Simulation summary

Ga6P2BiSb3 (P3m1, #156) | vdW-DF-C09 | atomic volume 26.8 A^3/atom
Cd9Li (Pmmm) | optPBE-vdW (remark: doubtful: it relaxed to a cell whose proportions differ from the given one's by over 8%) | atomic volume 22.8 A^3/atom
Ti3Pd5 (P4/mmm, #123), at 10 GPa | HSE12s+SOC | atomic volume 14.5 A^3/atom
SnGe3S4 (Pmmm, #47) | PET-MAD-S 1.6 (machine-learned potential) | atomic volume 21.2 A^3/atom
MnAl5 (P-62m, #189) | optB88-vdW | atomic volume 14.4 A^3/atom
CrPb2 (P6222) | PET-OMat-S (machine-learned potential) | atomic volume 26.3 A^3/atom
TiAlO3 (R-3, #148), +1% (0001) biaxial strain | DFT (r2SCAN) | atomic volume 9.7 A^3/atom
C3F6 (P-1, #2), at 2 GPa | DFT (LDA) | atomic volume 10.3 A^3/atom
CTe2 (Pbcn, #60) | r2SCAN+D3(BJ) | atomic volume 34.9 A^3/atom
Ba2InSnP (P21/m, #11) | DFT (r2SCAN) | atomic volume 34.2 A^3/atom
Y6Bi5S (C2/m, #12) | DFT (r2SCAN) | atomic volume 29.8 A^3/atom
InGa3Al4As8 (R3m, #160) | DFT (PBEsol) | atomic volume 23.5 A^3/atom
Mg7FeO8 (P4/mmm, #123) | SevenNet-l3i5 (machine-learned potential) | atomic volume 9.8 A^3/atom
BaSr2Ti3O9 (P4/mmm, #123) | DFT (PBEsol) | atomic volume 12.1 A^3/atom
Sc2Se2Te (Immm, #71), +1% (001) biaxial strain | hybrid DFT (HSE06) | atomic volume 27.3 A^3/atom
ilmenite LiNbO3, uniaxial strain ∥ [1-100]: +0.75% | DFT (r2SCAN) | atomic volume 11.1 A^3/atom; vs measured: unstrained LiNbO3 (R-3): volume = 11.26 Å³/atom (diffraction)
Al4Co (Cmmm, #65) | DFT (PBEsol) | atomic volume 14.6 A^3/atom
CsLuCdSe3 (Cmcm, #63) | DFT (PBEsol) | atomic volume 29.9 A^3/atom
C12H14N4O2 (P21/c, #14), at 3 GPa | r2SCAN+D3(BJ) | atomic volume 7.6 A^3/atom; vs measured: C12H14N4O2 (P21/c) at ambient pressure: volume = 9.33 Å³/atom (288 K, diffraction)
Ba3ScAlO6 (I4mm, #107) | rigid-ion Morse (force field) | atomic volume 15.9 A^3/atom
Pt3SSe5 (P31m, #157) | rev-vdW-DF2 | atomic volume 20.2 A^3/atom
InPbBi (Pnma, #62) | DFT (PBEsol) | atomic volume 29.1 A^3/atom
PdPtNi6 (P-6m2, #187), FM state | r2SCAN-L | atomic volume 12.0 A^3/atom
Al2SnO5 (Pnnm, #58) | hybrid DFT (HSE06) | atomic volume 12.5 A^3/atom
PrCuO3 (R-3c, #167) | DFT (PBEsol) | atomic volume 11.1 A^3/atom
Sr2BiI (R-3m) | DFT (PBEsol) | atomic volume 39.4 A^3/atom
KAlSe2 (I4/mcm, #140), +1.2% (001) biaxial strain | PBEsol+D3(BJ) | atomic volume 24.1 A^3/atom
Sn5Ge10Pb (P3m1), +2% biaxial strain in the (0001) plane | DFT (r2SCAN) | atomic volume 28.5 A^3/atom
Sc2IrNi2Pt (C2/c, #15) | DFT (PBEsol) | atomic volume 14.9 A^3/atom
MgCd3Se3Te (Amm2, #38) | DFT (PBEsol) | atomic volume 29.2 A^3/atom
thortveitite-type Sc2Ge2O7, at 12 GPa | CHGNet 0.3.0+D3(BJ) (machine-learned potential) | atomic volume 11.5 A^3/atom
Zr4GaSi (I422, #97) | optPBE-vdW | atomic volume 20.1 A^3/atom